When RuCu2Al (R-3m) (on the lattice of AgCu2Al) is calculated with DFT-PBE, the mean NN distance is 2.601 angstrom and the mean bond length between the Ru site and its 14 nearest neighbours is 2.819 angstrom.
When ordered IrGe0.5Si0.5 (Pmn21, orthorhombic) (under uniaxial strain of -3% in the [100] direction) is calculated with DFT-PBE, the DOS within ~0.2 eV of E_F is 0.455 states/eV per atom, the E_strain is 1.616 meV per atom and the uniaxial stress (+ tensile, − compressive) is -1.597 GPa.
We ran DFT (LDA) on TaW3S8 (Pmm2) (remark: doubtful) and found that its DOS within ~0.4 eV of E_F is 0.222 states/eV per atom.
We ran PET-MAD-S 1.6+D3(BJ) (machine-learned potential) on ordered Ga0.8Al0.2As0.2P0.2Sb0.6 (Cm, monoclinic) and found that its G_VRH is 35.81 GPa, its aggregate Young's modulus Y (VRH) is 89.57 GPa, its Voigt-Reuss-Hill Poisson ratio ν_VRH is 0.251, its Vickers hardness (empirical model) is 5.408 GPa, its v_L (polycrystal) is 4.598 km s⁻¹ and its transverse elastic wave velocity in the polycrystal is 2.653 km s⁻¹.
We ran DFT-PBE on NaInO (F-43m, cubic) (in the NaLiO lattice) and found that its mean NN distance is 2.255 angstrom and its mean bond length between the In site and its 4 nearest neighbours is 2.255 angstrom.
When PtCu2 (P-3m1) (+1.5% biaxial strain in the (0001) plane) is calculated with EAM (force field), the lowest optical phonon frequency at Γ (imaginary shown as negative) is 73.87 1/cm.
We ran DFT-PBEsol on germanium dioxide (C2/c, monoclinic) and found that its lowest optical phonon frequency at Γ (imaginary shown as negative) is -33.66 1/cm, its mean electronic dielectric constant ε_∞ is 2.840 and its direction-averaged n(0) is 1.685. Measurements on GeO2 (P42/mnm) find an electronic permittivity of 4.1 (in the basal plane). Measurements on GeO2 (phase not stated) find a refractive index of 2.016 (at 589 nm, 6-coordinate polymorph).
We ran DFT-PBE on lanthanum lutetium oxide (P3m1, trigonal) (in the LaScO3 lattice) and found that its mean NN distance is 2.265 angstrom and its mean bond length between the Lu site and its 4 nearest neighbours is 2.167 angstrom.
When orthorhombic BaBr2 (Pnma) (at 8 GPa) is calculated with DFT-PBEsol (remark: without LO-TO splitting), the top zone-centre optical mode is 179 1/cm.
When ScInAlN3 (P3m1, trigonal) is calculated with WC, the mean atomic volume is 11 Å3/atom.
When potassium tetrafluoropalladate(II) (I4/mmm, tetragonal) (in the K2NiF4 lattice) is calculated with DFT-PBE, the mean NN distance is 2.214 angstrom and the mean bond length between the Pd site and its 6 nearest neighbours is 2.092 angstrom.
When ordered SrTe0.75Se0.25 (Pm-3m, cubic) is calculated with PBE0@PBE, the calculated band gap E_g is 3.2 eV.
When MgZnTe2 (R3m) (at 1 GPa) is calculated with PET-MAD-S 1.6 (machine-learned potential), the mean atomic volume is 30 Å3/atom.
When lithium iron phosphate (Pnma, orthorhombic) (under uniaxial strain of +0.5% in the [100] direction) is calculated with BLYP (remark: not the ground state), the total magnetic moment per atom is 0.6 μB per atom. Measurements on unstrained LiFePO4 (orthorhombic olivine, Pnma) find a saturation moment per atom of 0.6286 μB (single crystal, in a saturating field, 5 K, pulsed-field magnetization).
We ran DFT (r2SCAN) on GeSi7C8 (P3m1) (-2.25% uniaxial strain along [0001], other dimensions held) and found that its directionally averaged hole effective mass (harmonic mean) is 0.671 m0.
When rock-salt SnSe (Fm-3m) is calculated with DFT-PBEsol, the mean atomic volume is 26 Å3/atom. Experiment gives it a volume of 27.27 Å³/atom (diffraction).
We ran BLYP on NaLaZr2O6 (P4/mmm, tetragonal) (4 GPa) and found that its calculated minimum vertical band gap is 3.386 eV.
We ran DFT-PBE on CrFeO3 (R32) and found that its maximum atom-resolved spin moment is 3.663 μB.
When Mg3S2Se (P-3m1, trigonal) is calculated with PBE+D3(BJ), the calculated minimum vertical band gap is 2.989 eV.
We ran HSE03 on an isolated sheet of CoPS4 and found that its conduction band minimum below the vacuum level is 4.5 eV.
We ran PBE+D3(BJ) on boron thiophosphate (I222, orthorhombic) and found that its formation energy is -0.4 eV/atom.
We ran PET-OMat-S (machine-learned potential) on Rb2Mg2SbBi (P4mm, tetragonal) and found that its bulk modulus is 18 GPa.
When V3S4Se2 (P-3m1, trigonal) (in the Sn3S4Se2 lattice) is calculated with DFT (r2SCAN), the total magnetic moment per atom is 0.4 μB per atom.
When rutile MgF2 (P42/mnm) (+0.5% biaxial strain in the (001) plane) is calculated with DFT (r2SCAN), the calculated minimum vertical band gap is 8.005 eV. As measured, unstrained MgF2 (P42/mnm) has a band gap of 12.4 eV (reflectance).